DFT-r2SCAN predicts that a Sn-on-As substitution in Sc8As3SeS4 (R-3m, no. 166) (substituted fraction x = 1/6) has a lattice constant a of 7.598 Å, a lattice constant c of 18.61 Å, a mean distance from the doped site to its 6 nearest neighbours of 2.790 Å and a change in volume per atom of 1.584 %.
DFT (LDA) gives Cu4Au2Pt3 (C2/m, no. 12) a density of states within about 0.2 eV of the Fermi level of 0.421 states/eV per atom.
DFT-r2SCAN gives Cd6K3Rb3As4P2 (C2/m, no. 12) an electron effective mass of 0.04 electron masses.
DFT-HSE06 predicts that Ru substituting for Fe in ZrFeZn4 (F-43m) (1 in 4) has a calculated widest gap near the Fermi level of 0.415 eV and a calculated gap between filled and empty levels of 0.415 eV.
DFT-PBEsol gives Pd3Ta (Pmmn, no. 59) a volume of 15.0 Å³ per atom. Experimentally, Pd3Ta (I4/mmm) has a volume of 15.01 Å³/atom (diffraction).
GAM predicts that a Ti-on-vanadium substitution in VNb3Ta2C3 (P3m1, no. 156) (substituted fraction x = 1/4) has a density of states within about 0.4 eV of the Fermi level of 0.458 states/eV per atom.
r2SCAN+rVV10 predicts that the (0001) face of NiFe3 (R-3m, no. 166) (5.7 Å thin film) has a work function of 4.08 eV.
DFT-r2SCAN predicts that Pb8Sc3Zr5 (Cm, no. 8) has a density of states within about 0.4 eV of the Fermi level of 0.476 states/eV per atom and an energy of mixing from ScPb and ZrPb in the Pnma structure of -5.573 meV/atom.
rev-vdW-DF2 predicts that a Ga-on-Ge substitution in IrGe2 (Fm-3m, no. 225) (substituted fraction x = 1/16) has a density of states within about 0.4 eV of the Fermi level of 0.466 states/eV per atom.
DFT-PBEsol predicts that a Cu-on-Mg substitution in ordered Mg0.5Cd0.5S (P-4m2, no. 115) (substituted fraction x = 1/8) has a net spin moment of the cell of 1 μB and a largest spin moment on one atom of 0.347 μB.
DFT-r2SCAN gives the neutral F interstitial in Tl3Cs2Br5 (C2/m, no. 12) (30-atom supercell) a largest shift of a host atom of 0.757 Å.
DFT-HSE06 gives a Zr-on-Nb substitution in CoNbGe (F-43m, no. 216) (substituted fraction x = 1/8) (remark: doubtful: it includes the strain energy of another functional's geometry) a substitution energy of 0.37 eV.
MACE-MPA-0 (machine-learned potential) predicts that InCuPd2Sc4 (R-3m, no. 166) has an elastic constant C44 of 24.24 GPa, a Poisson's ratio (Hill average) of 0.321, a longitudinal speed of sound in a polycrystal of 4.381 km/s, a transverse speed of sound in a polycrystal of 2.248 km/s and an elastic Debye temperature of 280.2 K.
WC predicts that a neutral As-on-Ga antisite (site 3 of 7) in Ga7AlAs8 (Cm) (48-atom cell) has a calculated gap between filled and empty levels of 0.000 eV.
SOGGA predicts that the (10-10) face of Al3PtTa2 (P63/mmc, no. 194) (13.4 Å thin film) has a work function of 4.06 eV.
DFT-HSE06 predicts that a P-on-S substitution (site 4 of 8) in ordered Cd0.5Zn0.5S (Pm, no. 6) (substituted fraction x = 1/16) has a calculated widest gap near the Fermi level of 1.367 eV, a calculated gap between filled and empty levels of 0.000 eV, a net spin moment of the cell of 1 μB and a largest spin moment on one atom of 0.287 μB.